| compound | symmetry | case | experimental value | theory | remark | result |
|---|---|---|---|---|---|---|
| CHf₃N₃Zr | Amm2 | - | - | LDA | - | density of states within about 0.2 eV of the Fermi level 0.266 states/eV per atom |
| AlAu | P4/nmm | - | - | PBEsol | - | density of states within about 0.4 eV of the Fermi level 0.276 states/eV per atom |
| BeHSbSr | P3m1 | +1.5% uniaxial strain along [0001] | - | LDA | - | lowest optical phonon at the zone centre (negative if imaginary) 127.4 cm⁻¹ |
| VNi3 | I4/mmm | on the lattice of TaNi3 | - | OFR2 | - | mean Fermi velocity 2.522 10⁵ m/s; largest spin moment on one atom 0.000 μB |
| Cr₄Zn | I4/m | - | - | HSE06 | - | lowest optical phonon at the zone centre (negative if imaginary) 161.5 cm⁻¹ |
| zinc-blende HgTe | - | at 2 GPa | HgTe (F-43m) at ambient pressure: volume 33.70 Å³/atom (diffraction) | PET-OMat-S (machine-learned potential) | - | volume 35.1 Å³ per atom |
| NTi₂ | R-3m | - | NTi2 (P42/mnm): formation enthalpy -397.4 kJ/mol (handbook value quoted as experimental) | HSE06 | doubtful: it includes the strain energy of another functional's geometry | formation energy -1.35 eV per atom |
| ordered CdGeAs₀.₅P₁.₅ | C2 | - | - | optB86b-vdW | - | computed smallest direct gap 0.484 eV |
| Ba₄MgTe₅ | R-3m | - | - | PET-OMAD-S (machine-learned potential) | - | formation energy -1.53 eV per atom |
| ordered Ga₀.₈Al₀.₂P₀.₈As₀.₂ | Imm2 | - | - | r2SCAN | - | longest distance from Ga to its first shell of neighbours 2.426 Å |
| AuTi₂V | P4₂/mmc | - | - | PBEsol | - | lowest optical phonon at the zone centre (negative if imaginary) 100.1 cm⁻¹ |
| AsCaHMg | P4/nmm | - | - | TPSSh | - | computed band gap 1.33 eV |
| Co2NiCdN | P4/mmm | - | - | PET-OMat-S (machine-learned potential) | - | bulk modulus 176 GPa |
| Cu₃P | Pm-3m | - | - | HSEsol | - | computed band gap 1.24 eV |
| CSnSr | P4/nmm | - | - | PET-OMAD-S (machine-learned potential) | - | shear modulus (Hill average) 32.76 GPa; Young's modulus (Hill average) 79.95 GPa; elastic constant C11 82.84 GPa; elastic constant C12 30.25 GPa; elastic constant C13 22.90 GPa; elastic constant C33 112.8 GPa |
| KRbAg2O4 | Amm2 | at 7.5 GPa | - | r2SCAN | - | lowest optical phonon at the zone centre (negative if imaginary) -61.05 cm⁻¹; mean electronic relative permittivity 4.679; long-wavelength refractive index (mean over directions) 2.163 |
| CaFeO₈S₂ | C2/m | - | - | r2SCAN | - | formation energy -1.92 eV per atom |
| ordered GaP₀.₆As₀.₄ | R3m | - | - | PET-MAD-S 1.6 (machine-learned potential) | - | shear modulus (Hill average) 45.44 GPa; Young's modulus (Hill average) 112.5 GPa; elastic constant C11 140.4 GPa; elastic constant C12 41.34 GPa; elastic constant C13 32.37 GPa; elastic constant C33 150.6 GPa |
| Mo₂Ru₄SiTi₅ | I4/mmm | - | - | PBEsol | - | bulk modulus 224 GPa |
| AgCu₃Sn₂Y₄ | Cm | - | - | HISS | - | computed band gap 0.00 eV |
| ordered In₀.₂₅Al₀.₇₅Sb | I-42m | -1% biaxial strain in the (100) plane | - | PBEsol | - | computed band gap 0.93 eV |
| Sn6SiO8 | F-43m | - | - | PBEsol | - | Poisson's ratio (Hill average) 0.285; longitudinal speed of sound in a polycrystal 3.655 km/s; transverse speed of sound in a polycrystal 2.005 km/s; elastic Debye temperature 253.2 K |
| BiS₂Sc | C2/c | -2.4% uniaxial strain along [010] | - | LDA | doubtful | energy relative to the unstrained cell 3.122 meV/atom |
| LuMg₂Y₃ | P4/mmm | - | - | PBEsol | - | formation energy -0.04 eV per atom |